Computed values

According to r2SCAN meta-GGA, Cu2GaAlO4 [No. 10] has an elastic shear modulus of 77 GPa and an E of 201 GPa.
At the r2SCAN meta-GGA level, KBeAs [No. 194] shows an elastic shear modulus of 34 GPa and an E of 80 GPa.
According to r2SCAN meta-GGA, ideal β-cristobalite SiO2 has an elastic shear modulus of 58 GPa and an E of 154 GPa. Measurements on SiO2 (amorphous, fused quartz) find a shear modulus of 31 GPa (293 K) and a Young's modulus of 73 GPa.
According to r2SCAN meta-GGA, V3P [I-4] has an elastic shear modulus of 101 GPa and an E of 261 GPa.
According to r2SCAN meta-GGA, Sc2O3 [No. 167] has an elastic shear modulus of 89 GPa and an E of 231 GPa. In experiments on Sc2O3 (Ia-3), the shear modulus is 90.5 GPa (on a polycrystal) and the Young's modulus is 229 GPa (powder, sonic resonance).
According to r²SCAN+rVV10, Nb3N2 [No. 71] has an elastic shear modulus of 120 GPa and an E of 316 GPa.
At the r²SCAN+rVV10 level, Cd5OS4 [P-4m2] shows an elastic shear modulus of 17 GPa and an E of 47 GPa.
At the r²SCAN+rVV10 level, Sr2Cd2SbAsF2 [Pmma] shows an elastic shear modulus of 27 GPa and an E of 68 GPa.
According to r2SCAN meta-GGA, DyScRu2Os2Si2C2 [No. 38] has an elastic shear modulus of 81 GPa and an E of 216 GPa.
According to r2SCAN meta-GGA, Nb2BS [No. 194] has an elastic shear modulus of 126 GPa and an E of 309 GPa.
At the r2SCAN meta-GGA level, CaZrO3 [No. 148] shows an elastic shear modulus of 63 GPa and an E of 164 GPa. Experiment gives CaZrO3 (Pnma) a Young's modulus of 180 GPa (ceramic).
According to r2SCAN meta-GGA, ScNi6In6 [P6/mmm] has an elastic shear modulus of 50 GPa and an E of 133 GPa.